Computed values

DFT (r2SCAN) run on GeBiSbTe₄, point defect V_Te[0] (next to 3 Bi and 3 Ge) in a sheet, 28-atom cell (remark: doubtful) finished: ionization energy = 5.24 eV
SCAN run on BaPbS₂O₈ (Pmc2₁), point defect V_S[0] (site 2 of 2), 24-atom cell, from the pure elements (remark: doubtful: it includes the strain energy of another functional's geometry) finished: formation energy = 9.54 eV
DFT-PBE run on tetragonal SrTiO₃(100) surface (I4/mcm), 8.3 Å film finished: mean distance to the nearest neighbour = 2.014 Å, distance between the film's outermost nuclei = 7.623 Å, shortest distance between two atoms = 1.767 Å
PET-MAD-S 1.6 (machine-learned potential) run on Ag₃Pt (Pm3̄m) finished: energy of mixing from Pt and Ag in the Fm-3m structure = -16.30 meV/atom
DFT-PBE run on ZnSeO₄(001) surface (P2/c), 4.8 Å film (remark: doubtful: the cells may differ in a second way, such as a distortion that only some of them made, so their differences needn't come from the stated change) finished: ionization energy = 8.21 eV
SCAN run on tetragonal BaTiO₃ finished: volume = 13.0 Å³/atom; vs experimental value: volume = 12.81 Å³/atom (298 K, diffraction)
DFT-PBE run on Ga5N2PSbAs (Cm) finished: mean distance from As to its 4 nearest neighbours = 2.447 Å, mean distance from Sb to its 4 nearest neighbours = 2.638 Å
DFT (LDA) run on Ti₂Mo₂TeSe₇, two-dimensional crystal (remark: doubtful) finished: electron affinity = 5.58 eV
DFT-PBEsol run on AlInGa₆As₈ (I4̄2m) finished: mean electron effective mass = 0.04 m_e
DFT-PBEsol run on WSi2, (101) film, about 9 Å thick, with As for the outermost Si finished: mean distance to the nearest neighbour = 2.577 Å, height between the outermost atoms = 7.995 Å, distance from a replaced site to the nearest atom of the rest of the film = 2.614 Å
SevenNet-l3i5 (machine-learned potential) run on Ni₃Bi₄(001) surface (C2/m), 5.5 Å film finished: surface energy = 0.14 J/m2
DFT (LDA) run on In₄NPAs₂ (P1), point defect O_N, 1 in 4 (remark: doubtful: it includes the strain energy of another functional's geometry) finished: substitution energy = -2.29 eV
HSEsol run on SnGeSi(100) surface (C2/m), 6.2 Å film, hydrogen-capped finished: electron affinity = 3.42 eV
MACE-MPA-0 (machine-learned potential) run on AlSb (F-43m) finished: volume = 29.9 Å³/atom; vs experimental value: volume = 28.86 Å³/atom (diffraction)
DFT-PBE run on SnGe₂Se₂Te (P3m1) finished: computed smallest direct gap = 0.434 eV
DFT-PBE run on cubic CoSe2 (Pa-3), (001) surface, 11.7 Å film (remark: doubtful) finished: mean distance to the nearest neighbour = 2.380 Å, distance between the film's outermost nuclei = 10.31 Å, shortest distance between two atoms = 2.340 Å
DFT (LDA) run on Bi₂Te₂Se (R3̄m), two-dimensional crystal, 3 layers finished: cleavage energy = 0.27 J/m2
DFT-PBEsol run on Si₂N₂O (Cmc2₁), point defect B_Si, 1 in 12 finished: net spin moment of the cell = 0.927 μB, largest spin moment on one atom = 0.100 μB
DFT (r2SCAN) run on Ba₂SrHfTi₂O₉ (P3m1) (remark: doubtful: it includes the strain energy of another functional's geometry) finished: formation energy = -3.54 eV/atom
DFT-PBEsol run on ZrTiO4 (C2/m) finished: volume = 12.8 Å³/atom
DFT-PBEsol run on Pd2SiGe (Pmc21), (010) surface, 12.3 Å film finished: mean distance to the nearest neighbour = 2.431 Å, distance between the film's outermost nuclei = 11.11 Å, shortest distance between two atoms = 2.349 Å
r2SCAN+D3(BJ) run on PbGa2GeTe2 (C2/m), sheet, 2 layers finished: cleavage energy = 0.25 J/m2
WC run on Fe₂PtNi (Pmmm) finished: net magnetic moment = 1.58 μB/atom
r2SCAN+D3(BJ) run on HfSSe (Cm), two-dimensional crystal, 2 layers finished: ionization energy = 6.13 eV
DFT (LDA) run on rhombohedral CrBr₃, two-dimensional crystal, 2 layers (remark: doubtful) finished: mean electron effective mass = 5.01 m_e
TPSS run on SnGe₂ (P3m1) finished: density of states within about 0.4 eV of the Fermi level = 0.092 states/eV per atom
PBE+D3(BJ) run on ε-InSe (P6̄m2), point defect P_Se (site 2 of 2), 1 in 16 finished: lattice constant a = 4.042 Å, lattice constant c = 16.22 Å, mean distance from the doped site to its 3 nearest neighbours = 2.517 Å, change in volume per atom = -1.157 %
PBE+D3(BJ) run on TaW2MoS8 (Pmm2), V substituting for Mo, 1 in 4 finished: lattice constant a = 3.195 Å, lattice constant b = 11.95 Å, lattice constant c = 5.537 Å, mean distance from the doped site to its 6 nearest neighbours = 2.359 Å, change in volume per atom = -0.318 %
DFT-PBEsol run on FeSb₂ (Pnnm) finished: formation energy = -0.10 eV/atom; vs experimental value: formation enthalpy = -15.1 kJ/mol (298 K)
AM05 run on Ga₆TeSe₅, point defect V_Se[0] (site 3 of 3) in a sheet, 36-atom cell, from the pure elements (remark: doubtful: it includes the strain energy of another functional's geometry) finished: formation energy = 2.92 eV
DFT-PBEsol run on CoAgIr(100) surface (Imm2), 4.0 Å film finished: net magnetic moment = 0.88 μB/atom
vdW-DF run on rock-salt LiCl (Fm-3m), neutral Cl vacancy, 54-atom cell, Li-rich finished: formation energy = 1.01 eV